compound	space group	case	theory	volume [Å³/atom]	lab value
SrAgBi	I41md	4 GPa	GGA-PBEsol	28.1	SrAgBi (P63/mmc) at ambient pressure: volume = 29.10 Å³/atom (diffraction)